Computed values

When MgZnO2 (Pmmn) is calculated with BEEF-vdW, the volume per atom is 10.0 Å3/atom.
When MnFe2Co4Pt2 (P3m1) ((0001)-plane biaxial strain: +2%) is calculated with HISS (remark: doubtful: the cells may be in different spin or electronic states, so their differences needn't come from the stated change), the average DOS within approximately ±0.2 eV of the Fermi level is 0.256 states/eV per atom, the spin polarisation near the Fermi level is -17.15 % and the maximum local spin moment is 3.902 μ_B.
We ran LDA on RuCo2Si4 (R-3m) and found that its average DOS within approximately ±0.2 eV of the Fermi level is 0.469 states/eV per atom.
When Pt3AgCu2Al2 (Pmmm) is calculated with MACE-MPA-0 (machine-learned potential), the volume per atom is 14.4 Å3/atom.
We ran r2SCAN+SOC on Ti2S2SeTe (Pm) and found that its average DOS within approximately ±0.2 eV of the Fermi level is 0.588 states/eV per atom.
In experiments on C3H5N5 (P21/c) at ambient pressure, the volume is 9.01 Å³/atom (298 K, diffraction). When C3H5N5 (P21/c) (under an applied pressure of 4 GPa) is calculated with rVV10, the volume per atom is 7.5 Å3/atom.
We ran PBEsol on K2NaTa3O9 (P-3m1) and found that its m_e* is 0.39 m_e.
When ordered HgS0.5Se0.25Te0.25 (I-42m) is calculated with PET-MAD-S 1.6 (machine-learned potential), the wavenumber of the lowest-lying optical phonon at the Brillouin zone centre (negative if imaginary) is 25.79 cm-1.
Measurements on CdGeAs2 (I-42d) find a shear modulus of 29.5 GPa and a Young's modulus of 76.2 GPa. We ran PET-OMat-S (machine-learned potential) on CdGeAs2 (P-4m2) and found that its isotropic shear modulus μ (Hill approximation) is 20.43 GPa, its E_VRH is 53.89 GPa, its elastic stiffness coefficient c11 is 68.85 GPa, its elastic stiffness coefficient c12 is 39.00 GPa, its elastic stiffness coefficient c13 is 39.36 GPa and its elastic stiffness coefficient c33 is 72.65 GPa.
Experimentally, Fe3Si (Fm-3m) has an ordered moment of 1.35 μB (DO3 ordered, for Fe, polarized neutron diffraction). We ran r2SCAN+rVV10 on D03 triiron silicide and found that its average DOS within approximately ±0.2 eV of the Fermi level is 0.714 states/eV per atom, its mean Fermi velocity ⟨v_F⟩ is 4.100 10⁵ m/s, its spin polarisation near the Fermi level is -42.06 % and its maximum local spin moment is 2.604 μ_B.
We ran rev-vdW-DF2 on Ti2WMoS8 (Pmm2) and found that its reflectivity at 589 nm is 33.95 %, its refractive index n (λ = 589 nm) is 3.670, its refractive index n (λ = 193 nm) is 1.436 and its absorption index k at 193 nm is 1.969.
We ran GFN1-xTB (tight binding) on pyrite-type SiN2 ((001)-plane biaxial strain: -1.2%) (remark: doubtful) and found that its hole effective mass (harmonic mean over directions) is 1.205 m_e.
We ran PBEsol+SOC on AuAgCo2In2 (P3m1) and found that its average DOS within approximately ±0.2 eV of the Fermi level is 0.958 states/eV per atom, its maximum local spin moment is 1.279 μ_B and its max. abs. orbital moment on a single atom is 0.119 μ_B.
When Pt2Al3 (phase not stated) at ambient pressure is measured, the density is 9.862 g/cm³ (phase stable below 1794 K, X-ray). We ran r²SCAN on Pt2Al3 (P63/mmc) (under an applied pressure of 3 GPa) and found that its a-axis lattice constant is 3.881 Å, its c-axis length is 12.75 Å, its mass per unit volume is 9.409 g/cm³, its ⟨d_NN⟩ is 2.496 Å, its minimum first-shell coordination distance d_min of Al is 2.460 Å and its distance from Al to its farthest first-shell neighbor is 2.729 Å.
We ran r²SCAN on Ca2LaInS4 (P2/m) and found that its a-axis lattice constant is 7.132 Å, its b-axis length is 4.159 Å, its c-axis length is 7.291 Å, its mass per unit volume is 3.741 g/cm³ and its ⟨d_NN⟩ is 2.876 Å.
We ran OFR2 on Li2TlGaSe4 (Fmm2) (remark: doubtful: it includes the strain energy of another functional's geometry) and found that its energy relative to the I-4 ordering is 5.488 meV atom⁻¹.